Computed values

hexagonal CrSi2, -2.4% uniaxial strain along [0001] by mBJ → calculated smallest direct gap 0.671 eV [lab value: unstrained CrSi2 (P6222): smallest direct gap = 0.67 eV (optical absorption)]
Rh2O3(II)-type Ga2O3, +2% biaxial strain in the (100) plane, other dimensions held by DFT-r2SCAN (remark: without LO-TO splitting) → maximum zone-center phonon frequency (no LO-TO splitting) 693 cm⁻¹ [lab value: unstrained Ga2O3 (β, C2/m): highest zone-centre phonon = 763 cm⁻¹ (298 K, Ag(10), highest Raman-active mode)]
monoclinic HfO2 [P21/c] by DFT-r2SCAN (remark: without LO-TO splitting) → maximum zone-center phonon frequency (no LO-TO splitting) 782 cm⁻¹ [lab value: highest zone-centre phonon = 774 cm⁻¹ (monoclinic, highest Raman-active mode, Raman spectroscopy)]
Mg3Cd2O5 [Immm], on the lattice of Mg3Zn2O5 by DFT-HSE06 → calculated energy band gap 3.41 eV
Ir2Si3 [P-3m1] by DFT (LDA) → lowest zone-center optical phonon frequency (negative if imaginary) 96.24 cm⁻¹
CoNi3 [R-3m] by DFT-PBEsol → elastic modulus C12 156.9 GPa, elastic modulus C13 123.2 GPa, elastic modulus C33 449.0 GPa, elastic modulus C44 99.07 GPa, maximum local spin moment 1.710 μ_B, νH 0.286 [lab value: CoNi3 (alloy, Fm-3m): ordered moment = 1.9 μB (for Co, neutron diffuse scattering)]
Cu2CdSnSeTe3 [Cm], +3% uniaxial strain along [010], other dimensions held by DFT-PBEsol → lowest zone-center optical phonon frequency (negative if imaginary) 44.55 cm⁻¹
Si5GeSn4 [R3m] by optB86b-vdW → density of states N(E) averaged over approximately EF ± 0.2 eV 0.028 states/eV per atom
Mg3Cd4S5Se2 [R3m] by DFT-r2SCAN (remark: without LO-TO splitting) → maximum zone-center phonon frequency (no LO-TO splitting) 382 cm⁻¹
Ti3RhAl3Sn2 [P-62m], on the lattice of Sc3RhAl3Sn2 by DFT-r2SCAN → density of states N(E) averaged over approximately EF ± 0.2 eV 0.596 states/eV per atom, spin polarization around the Fermi energy 46.57 %, maximum local spin moment 0.855 μ_B
Pb6CdSTe6 [R3m] by MACE-MPA-0 (machine-learned potential) (remark: without LO-TO splitting) → maximum zone-center phonon frequency (no LO-TO splitting) 206 cm⁻¹
LaRhGe3 [Fmm2] by DFT-r2SCAN → V/N 19.8 A^3/atom
RbCdBiBr3Cl3 [P1] by rev-vdW-DF2 (remark: doubtful) → hole effective mass mh* harmonically averaged over directions 3.545 m0
Ag2HgSiS2Te2 [Fmm2] by HSE12+SOC → calculated energy band gap 1.08 eV
CaPS2Br [C2/m] by rev-vdW-DF2 → calculated energy band gap 0.62 eV
Ti2MoAl5 [I4/mmm] by DFT-PBEsol → formation energy per atom -0.31 eV/atom
Li2ReBr5Cl [P1] by DFT-HSE06 (remark: not the ground state; doubtful: it includes the strain energy of another functional's geometry) → mixing energy relative to Li2ReCl6 and Li2ReBr6 in the R-3 structure 1.756 meV per atom
CsSnF2Br [Cm] by DFT-PBEsol → V/N 29.7 A^3/atom
CdGaAlSSe3 [P1], +1% biaxial strain in the (001) plane by DFT-PBEsol (remark: without LO-TO splitting) → maximum zone-center phonon frequency (no LO-TO splitting) 409 cm⁻¹
NiGe [P213], on the lattice of NiSi by DFT-HSE06 → calculated energy band gap 0.00 eV
GaAlAs2 [Pmn21] by PET-OMat-S (machine-learned potential) → average κL at room temperature 29.45 W/m-K, orientation-averaged phonon thermal conductivity at room temperature for isotopically pure material 29.82 W/m-K [lab value: Al0.5Ga0.5As (alloy, F-43m): thermal conductivity = 11 W/(m K) (alloy)]
RbAsS2 [Cc], +2% biaxial strain in the (010) plane by SevenNet-0 (machine-learned potential) → V/N 35.9 A^3/atom
Sr2CaSe3 [P-3m1] by evGW0@r²SCAN → calculated energy band gap 4.03 eV
Fe3Al [Fm-3m] by DFT-r2SCAN → V/N 12.1 A^3/atom